Calculated properties

r2SCAN+D3(BJ) run on C18H16N2O4 (P-1, no. 2), at 1.5 gigapascals finished: volume per atom = 8.5 Å^3/atom [experiment: C18H16N2O4 (P-1) at ambient pressure: volume 9.92 Å³/atom (293 K, diffraction)]
MACE-MPA-0 (machine-learned potential) run on Ir5 Pt3 (I-4m2, no. 119) finished: volume per atom = 14.7 Å^3/atom
DFT-LDA run on CoW (Pm-3m) (remark: not the ground state) finished: net spin moment = 0.00 Bohr magnetons per atom
PET-OMat-S (machine-learned potential) run on Bi2 Ce1 La1 Ni2 (P-4m2, no. 115) (remark: without LO-TO splitting) finished: top zone-centre optical mode = 146 cm-1
GGA-PBEsol run on Ca1 I4 K2 (C2/m, no. 12) finished: K_0 = 12 GPa
SevenNet-0 (machine-learned potential) run on Ba1 O6 Rh2 (P-31m, no. 162) (remark: without LO-TO splitting) finished: top zone-centre optical mode = 536 cm-1
HSE06@PBE run on ordered K0.5Na0.5TaO3 (Amm2, no. 38), at 2.5 gigapascals finished: calculated smallest direct gap = 4.230 eV
PET-OMat-S (machine-learned potential) run on Cu4LiAl (C2/m), +2% uniaxial strain along [001] finished: strain-induced change in total energy = 1.121 meV/atom, uniaxial stress (+ tensile, − compressive) = 1.335 GPa
GGA-PBEsol run on Hf3 Nb2 O10 (R-3m, no. 166) (remark: doubtful: the average over energy may be far from the value at the Fermi level itself, and can even change the other way) finished: density of electronic states g(E) within roughly 0.4 eV on either side of the Fermi level = 0.613 states/eV per atom
vdW-DF3-opt2 run on Cu1 F1 S1 Sr1 (P4/nmm, no. 129) finished: electron effective mass m* = 0.32 m_0
DFT-LDA run on Cu1 Pt7 (Fm-3m, no. 225), at 2.5 gigapascals finished: density of electronic states g(E) within roughly 0.2 eV on either side of the Fermi level = 1.194 states/eV per atom
HSE06 hybrid DFT run on As1 Li3 O4 (P-43n, no. 218) finished: calculated VBM–CBM gap = 6.03 eV